1. Ba2GaAl in R3m, +4.5% biaxial strain in the (0001) plane: LDA (VWN) (remark: doubtful) Fermi velocity averaged over the Fermi surface 2.417 10⁵ m/s
2. Ru2PdAl3 in Cmmm: HSE near-Fermi-level density of states (DOS, window half-width ≈ 0.2 eV) 0.164 states/eV per atom
3. SrCoO6I in P312: r²SCAN (remark: without LO-TO splitting) ω_max(Γ) 708 cm^-1
4. melonite (nickel ditelluride): r2SCAN+rVV10 mean atomic volume 23 Å³/atom; vs measured: volume 22.94 Å³/atom (diffraction)
5. Pd2Cl5F3 in Cm, biaxially strained by -2.4% in the (001) plane: WC mean atomic volume 18 Å³/atom
6. GaB3N2As2 in Imm2: SOGGA (remark: doubtful: it includes the strain energy of another functional's geometry) formation enthalpy 0.2 eV atom⁻¹
7. Ta2ZrCN2 in P3m1: PET-MAD-S 1.6 (machine-learned potential) G_VRH 123.5 GPa, Hill Young's modulus EH 314.7 GPa, C11 380.6 GPa, C12 140.8 GPa, C13 170.7 GPa, C33 370.5 GPa
8. SrZrV2O8 in P-3m1: HSE formation enthalpy -2.9 eV atom⁻¹
9. LiSb3O4Cl2 in Amm2: HSE frequency of the lowest Γ-point optical mode (negative values denote imaginary frequencies) 75.71 cm^-1
10. cesium dichlorobromide (CsBrCl2) in R-3m: HSE calculated minimum direct band gap 3.946 eV
11. YHfRu2 in P4/mmm: GGA-PBEsol mean atomic volume 18 Å³/atom
12. o-hafnium oxide in Pca21, shear strain of +3.6% between the [100] and [010] directions: HSE calculated minimum direct band gap 6.238 eV; vs measured: unstrained HfO2 (phase not stated): smallest direct gap 5.9 eV
13. YAl3O6 in R3, uniaxial [0001] strain of +1.5%: HISS calculated band gap 8.2 eV
14. TaRh2B4 in Immm: r²SCAN length of lattice vector a 3.130 Å, b-axis lattice constant 3.276 Å, lattice parameter c 12.91 Å, ρ 10.78 g cm⁻³, mean nearest-neighbor separation 2.021 Å, shortest bond length from B to its first coordination sphere 1.810 Å
15. IrAsTe in Pmn21, +2% biaxial strain in the (100) plane: HSE E_strained − E_unstrained 14.76 meV/atom, mean in-plane stress (negative in compression) 5.611 GPa
16. AuSbSn in F-43m: PET-OMAD-S (machine-learned potential) (remark: without LO-TO splitting) ω_max(Γ) 106 cm^-1
17. CdGaSbTe in R3m, biaxially strained by +1.5% in the (0001) plane: HSE mean atomic volume 33 Å³/atom
18. Au2MgZn in P4/mmm, on the lattice of Au2AgZn: HSE calculated band gap 0.0 eV
19. TiSnTaS6 in P3m1: HSE (remark: doubtful: it includes the strain energy of another functional's geometry) formation enthalpy -1.0 eV atom⁻¹
20. HfTiSnO6 in P312: WC mean atomic volume 12 Å³/atom
21. Ti2Sn in P63/mmc, P = 8 GPa: r²SCAN length of lattice vector a 4.642 Å, lattice parameter c 5.508 Å, ρ 6.929 g cm⁻³, mean nearest-neighbor separation 2.705 Å, shortest bond length from Sn to its first coordination sphere 2.680 Å, maximum first-shell bond length around tin 3.013 Å; vs measured: Ti2Sn (hP6, P63/mmc) at ambient pressure: a = 4.65 Å
22. Na3LiSr2Se4 in Cm: PET-MAD-S 1.6 (machine-learned potential) G_VRH 19.65 GPa, Hill Young's modulus EH 48.95 GPa, ω_max(Γ) of the simulation cell 300.8 cm^-1, ΔE_mix vs. P-3m1 Li2SrSe2 and P-3m1 Na2SrSe2 14.14 meV/atom, Poisson's ratio (Hill) 0.245, polycrystalline longitudinal elastic wave velocity vl 4.064 km s⁻¹
23. Sr2PbSe3 in P-3m1: GGA-PBEsol formation enthalpy -1.6 eV atom⁻¹
24. Ti2Cr in Cmcm, uniaxial [010] strain of +2.4%: r²SCAN length of lattice vector a 3.052 Å, b-axis lattice constant 13.13 Å, lattice parameter c 4.545 Å, ρ 5.387 g cm⁻³, mean nearest-neighbor separation 2.483 Å, shortest bond length from Ti to its first coordination sphere 2.478 Å